First-principles data

When GaAlPSb (space group P2221) is calculated with PBEsol, the volume is 24.3 Å³ per atom. We ran PET-OMat-S (machine-learned potential) on HgBa2CoO4 (space group P4/mmm) and found that its volume is 19.3 Å³ per atom. When Hg2ZnTe3 (space group Imm2) is calculated with PBE+D3, the volume is 33.2 Å³ per atom. We ran PBE+D3(BJ) on monoclinic S4SbV (space group No. 10) (remark: doubtful) and found that its volume is 19.7 Å³ per atom. We ran vdW-DF-C09 on tetragonal strontium titanium tin oxide (Sr2TiSnO6) (space group No. 123) and found that its volume is 12.8 Å³ per atom. When Ta4WC5 (space group C2/m) is calculated with PET-OMat-S (machine-learned potential), the volume is 11.1 Å³ per atom. We ran PET-OMat-S+D3(BJ) (machine-learned potential) on ThTe2I2 (space group C2/m) and found that its volume is 38.4 Å³ per atom. In the lab, ThTe2I2 (C2/m) shows a volume of 39.44 Å³/atom (diffraction). When orthorhombic Pt-Sn compound PtSn4 (space group No. 68) is calculated with PBEsol, the volume is 23.4 Å³ per atom. When PtSn4 (Ccce) is measured, the volume is 23.39 Å³/atom (diffraction). When Ti3MoN2 (space group Imm2) is calculated with PBEsol, the volume is 12.2 Å³ per atom. We ran PBEsol on hexagonal iron palladium (space group No. 194) and found that its volume is 13.3 Å³ per atom. We ran SevenNet-0+D3(BJ) (machine-learned potential) on hexagonal gallium monosulfide (space group No. 187) and found that its volume is 21.4 Å³ per atom. Experimentally, GaS (P63/mmc) has a volume of 21.57 Å³/atom (diffraction). We ran LDA on monoclinic platinum ditelluride (space group No. 12) and found that its volume is 24.2 Å³ per atom. Experiment gives PtTe2 (P-3m1) a volume of 24.43 Å³/atom (diffraction). We ran r²SCAN+D3(BJ)-ATM on anhydrite II (anhydrous calcium sulfate) and found that its volume is 12.6 Å³ per atom. Experiment gives it a volume of 12.76 Å³/atom (diffraction). We ran PW91 on trigonal palladium platinum mercury telluride (PdPt3Hg2Te6) (space group No. 164) and found that its volume is 25.7 Å³ per atom. We ran PBEsol on orthorhombic iron diantimonide (space group No. 58) and found that its volume is 19.3 Å³ per atom. As measured, FeSb2 (Pnnm) has a volume of 20.32 Å³/atom (diffraction). When monoclinic Al4GeO8 (space group No. 12) is calculated with MACE-MPA-0 (machine-learned potential), the volume is 10.2 Å³ per atom.